DFT results

Sr2Rh2GeSi (space group P4mm) by revTPSS (remark: doubtful: it includes the strain energy of another functional's geometry) → enthalpy of formation -0.75 eV/atom
hexagonal BaCuSn (space group P6₃/mmc) by DFT-LDA → DOS within ~0.2 eV of E_F 0.795 states/eV per atom
tetragonal Cu₂Pb₂Zr (space group I4/mmm), on the lattice of ZrCu2Ge2 by HSE → DOS within ~0.2 eV of E_F 0.282 states/eV per atom
tetragonal Ba₄Bi₂O (space group I4mm), on the lattice of Sr4Bi2O by r²SCAN → average nearest-neighbor distance 2.888 Å, average Ba-site bond length (first coordination sphere) 3.316 Å
trigonal LaSc (space group P-3m1) by r²SCAN → enthalpy of formation 0.07 eV/atom
tetragonal C₅Ti₄Zr (space group I4/m) by DFT-LDA → computed band gap 0.00 eV
MgZnPb2As4 (space group I-4), +2.4% uniaxial strain along [100] by r²SCAN → E(ε) − E(0) 2.009 meV per atom, tension-positive uniaxial stress 1.003 GPa
baddeleyite (O₂Zr) by r²SCAN → computed band gap 4.16 eV [experiment: band gap 5.5 eV]